Computed values

tetragonal Li2 O4 Se1 (No. 91) by HSE06 -> theoretical E<sub>g</sub> 3.97 eV
monoclinic S2 Sb1 Te3 Y6(010) slab (No. 12), 12.3 Å film by r²SCAN+rVV10 -> theoretical E<sub>g</sub> 0.00 eV
monoclinic Cr1 S6 Sb2 (No. 12), free-standing 2D crystal, 1 layer by PBEsol+DMFT -> theoretical E<sub>g</sub> 0.00 eV
YSc2Al6 (P6/mmm), (10-10) surface, 20.1 Å film by HSE12s -> theoretical E<sub>g</sub> 0.00 eV
rhombohedral C3 Mo2 Zr2(11-20) slab (No. 160), 7.9 Å film by vdW-DF3-opt1 -> theoretical E<sub>g</sub> 0.00 eV
cubic Ge1 Pt1 Sn1(110) slab (No. 216), 4.4 Å film by HISS -> theoretical E<sub>g</sub> 0.00 eV
delta-Al3Ni2 (P-3m1) by HSE06 -> theoretical E<sub>g</sub> 0.00 eV
tetragonal Pb1 Pd2 Sc2 (No. 127) by HSE06 -> theoretical E<sub>g</sub> 0.00 eV
Mg2HgZnSe4 (I-42m), (100) surface, 14.8 Å film by HSEsol -> theoretical E<sub>g</sub> 2.11 eV
IrGaGe2 (Cmcm) by r²SCAN+SOC -> theoretical E<sub>g</sub> 0.00 eV
monoclinic Ca1 Cu4 Mg1 Se6 Si2 Te2 (No. 8) by HSE06 -> theoretical E<sub>g</sub> 1.82 eV
rhombohedral Au1 Ni3 Sn6(11-20) slab (No. 166), 8.5 Å film by HSE06 -> theoretical E<sub>g</sub> 0.00 eV
rhombohedral Al2 Cu1 Ni1(11-20) slab (No. 160), 5.5 Å film by HSE06 -> theoretical E<sub>g</sub> 0.00 eV
monoclinic Fe4 Mo3 Nb1 Ti4 (No. 10) by r2SCAN -> theoretical E<sub>g</sub> 0.00 eV
tetragonal B1 C1 Co1 Zr1 (No. 129) by optB86b-vdW -> theoretical E<sub>g</sub> 0.00 eV
AuZn4Ga (P4/mmm), (110) surface, 4.8 Å film by HSE06 -> theoretical E<sub>g</sub> 0.00 eV
trigonal As1 Bi1 O6 Pb1 (No. 149) by SCAN -> theoretical E<sub>g</sub> 1.08 eV
orthorhombic Al2 Cu1 Ir1(110) slab (No. 67), 4.3 Å film by PBEsol -> theoretical E<sub>g</sub> 0.00 eV
cubic MgO<sub>2</sub>(110) slab, 6.8 Å film by HISS -> theoretical E<sub>g</sub> 5.19 eV; vs experiment: MgO2 (Pa-3): optical gap 4.41 eV (nanostructure, UV-Vis absorption)
Hf2GaN (R3m) by HSE06 -> theoretical E<sub>g</sub> 0.00 eV
rhombohedral Al3 As5 B1 Ga1(11-20) slab (No. 160), 5.8 Å film by HSEsol -> theoretical E<sub>g</sub> 0.43 eV
tetragonal Au2 Sc1 Y2 (No. 127) by HSE12 -> theoretical E<sub>g</sub> 0.00 eV
BiSb3S3Te3 (Pm) by LDA (remark: doubtful: the gap is so narrow that the bands may be crossed or inverted) -> theoretical E<sub>g</sub> 0.04 eV
monoclinic Ag2 Au6 In1(001) slab (No. 12), 8.2 Å film by LDA -> theoretical E<sub>g</sub> 0.00 eV
trigonal Pt1 Sb1 Se1(11-20) slab (No. 156), 11.7 Å film by HSE06 -> theoretical E<sub>g</sub> 0.00 eV
RuRhPt2Al4 (P4mm) by mBEEF -> theoretical E<sub>g</sub> 0.00 eV
In2AlN3 (I-4m2) by HSE06 -> theoretical E<sub>g</sub> 1.59 eV
orthorhombic Ag1 Ca1 Sb1(010) slab (No. 62), 9.1 Å film by PBEsol -> theoretical E<sub>g</sub> 0.37 eV
monoclinic Ca3 O6 Sr1 Y2 (No. 8) by HISS -> theoretical E<sub>g</sub> 0.00 eV
D03 Mg<sub>3</sub>Tb by v2-sregTM -> theoretical E<sub>g</sub> 0.00 eV
triclinic Ga1 Lu1 Se1 Te3 Zn1 (No. 1) by HSE12 -> theoretical E<sub>g</sub> 1.79 eV
Ti2Pt3Zn2 (R-3m), (0001) surface, 6.6 Å film by r2SCAN -> theoretical E<sub>g</sub> 0.00 eV